First-principles data

* CuAu-ordered Ga₀.₅Al₀.₅As (space group P4̄m2, #115): r2SCAN density 4.48 g cm⁻³, energy above the convex hull of competing phases 4 meV per atom, cohesive energy 3.58 eV atom⁻¹
* MgCuKSiS₄ (space group Pc, #7): r2SCAN maximum thickness-mode coupling k_t² for longitudinal bulk acoustic waves 2.9 %, maximum longitudinal piezoelectric stress coefficient 0.41 C m⁻², max. clamped-film piezoelectric constant e31,f 0.83 C m⁻², maximum longitudinal piezoelectric voltage coefficient 344.4 mV m/N, largest ratio of the squared effective piezoelectric coefficient e31,f to the absolute permittivity 8.9 GPa, hydrostatic charge constant (dh) 2.4 pC/N
* (101) SnHgAg₂S₄ surface (space group I4̄2m, #121): r2SCAN+rVV10 γ_surf 0.5 J/m^2
* Pd5Cd5Sb (space group I4mm): r2SCAN+rVV10 formation energy from the elements -0.4 eV atom⁻¹
* Li2CN2 (space group I4/mmm): r2SCAN density 1.54 g cm⁻³, energy above the convex hull of competing phases -366 meV per atom, cohesive energy 4.83 eV atom⁻¹ [measured: density 1.51 g/cm³ (tetragonal)]
* Ru₂ScGe (space group Fm3̄m, #225): r2SCAN elastic shear modulus 82 GPa, E 217 GPa
* Au₃GdO₆ (space group R3̄, #148): r2SCAN formation energy from the elements -1.0 eV atom⁻¹
* LiLuTi2O6 (space group R3): HSE06 calculated direct gap Eg^dir 5.40 eV
* PbCsAs (space group P6₃mc, #186): phonons at Γ and the response to a field (r2SCAN+rVV10) total (electronic + ionic) dielectric constant passed to AMSET 12.6, effective polar optical phonon energy ħω_po 15 meV
* delta-TaN (space group Fm-3m): r2SCAN bulk modulus K 354 GPa [measured: TaN (P-6m2): bulk modulus 351 GPa (powder, in situ high-pressure X-ray diffraction)]
* Ge2Te3 (space group R-3m): r2SCAN+rVV10 V/N 28 Å³ per atom
* Ti₅Sc₂O₁₃ (space group P1̄, #2): r2SCAN net spin moment 0.0 Bohr magnetons per atom